DFT results

Zn5CdS4Se2 (P3m1, No. 156) by HSE12+SOC => computed lowest direct bandgap 2.711 eV
InSbSSe2 (P3m1, No. 156) by HSE06+D3(BJ) => computed lowest direct bandgap 0.721 eV, harmonic average of the effective mass of holes over crystal directions 0.437 m0, GH 19.85 GPa, aggregate Young's modulus Y (VRH) 51.89 GPa, elastic stiffness coefficient c11 94.79 GPa, elastic stiffness coefficient c12 41.90 GPa
KSbS2 (C2/c, No. 15), +0.75% uniaxial strain parallel to [010] by HSE06 => computed lowest direct bandgap 2.340 eV [experiment: unstrained KSbS2 (C2/c): band gap = 1.67 eV (polycrystal, 300 K, database entry flagged as not calculated)]
ordered In0.8Al0.2As (I-4, No. 82) by AK13 => computed lowest direct bandgap 1.099 eV
hafnium platinum sulfide HfPtS4 (P-3m1, No. 164) by MN12-SX => computed lowest direct bandgap 2.226 eV
hydrogen fluoride (Cmc21, No. 36), P = 1 GPa by DD-r²SCANH => computed lowest direct bandgap 15.27 eV
lithium scandium lead oxide LiScPb2O6 (R3, No. 146), uniaxially strained by +1.6% along [11-20], zero transverse strain by DD-RSH-CAM+SOC => computed lowest direct bandgap 2.760 eV
Ba4PBiO (I4mm, No. 107), shear strain of +0.75% between the [100] and [001] directions by PBEsol+D3(BJ) => computed lowest direct bandgap 0.503 eV
Ga5Al2SbAs6 (R3m), +2% uniaxial strain along [11-20] by HISS+SOC => computed lowest direct bandgap 0.659 eV, strain energy 3.735 meV per atom, uniaxial stress (+ tensile, − compressive) 2.512 GPa
Na3HF2 (Immm, No. 71), -1.6% uniaxial strain parallel to [001] by WC => computed lowest direct bandgap 5.408 eV
boron nitride (Fmm2, No. 42) by evGW0@r²SCAN => computed lowest direct bandgap 6.689 eV [experiment: BN (hexagonal (layered), P63/mmc): smallest direct gap = 6.42 eV (film, 300 K, photocurrent excitation spectroscopy)]
LiHS (Ama2) by PBE0 => computed lowest direct bandgap 5.391 eV
strontium disulfide (I4/mcm, No. 140) by HSE06 => computed lowest direct bandgap 2.971 eV
RbLi2Sb (R-3m) by sX-LDA => computed lowest direct bandgap 0.769 eV
ordered Si0.5Ge0.1Sn0.4 (I-4m2, No. 119), P = 2 GPa by PBEsol0+SOC => computed lowest direct bandgap 1.254 eV
lutetium tungsten nitride LuWN3 (P21/m, No. 11) by HSE06 => computed lowest direct bandgap 2.111 eV, harmonic average of the effective mass of holes over crystal directions 0.731 m0
AlBN2 (Pm), at 2.5 GPa by rev-vdW-DF2 => computed lowest direct bandgap 3.165 eV
Pb3CdS2Se2 (R3m), +2.4% shear strain between [11-20] and [1-100] by r²SCAN => computed lowest direct bandgap 0.872 eV
MgGaAlSeSTe2 (P1), +1.5% biaxial strain in the (010) plane, other dimensions held by HSE06 => computed lowest direct bandgap 2.710 eV
B2Al4P3As3 (P3m1) by r²SCANh => computed lowest direct bandgap 1.156 eV
MgCdS2 (R3m), +1.5% biaxial strain in the (0001) plane by PBEsol => computed lowest direct bandgap 1.782 eV
indium aluminum arsenide In2AlAs3 (P3m1, No. 156) by LDA => computed lowest direct bandgap 0.217 eV
Ca4AsPO (I4mm, No. 107) by vdW-DF => computed lowest direct bandgap 1.598 eV
Ga7P3As2Sb2 (R3m, No. 160), shear strain of +1.2% between the [11-20] and [0001] directions by HSE06 => computed lowest direct bandgap 0.312 eV, strain energy 0.430 meV per atom, tangential stress 0.489 GPa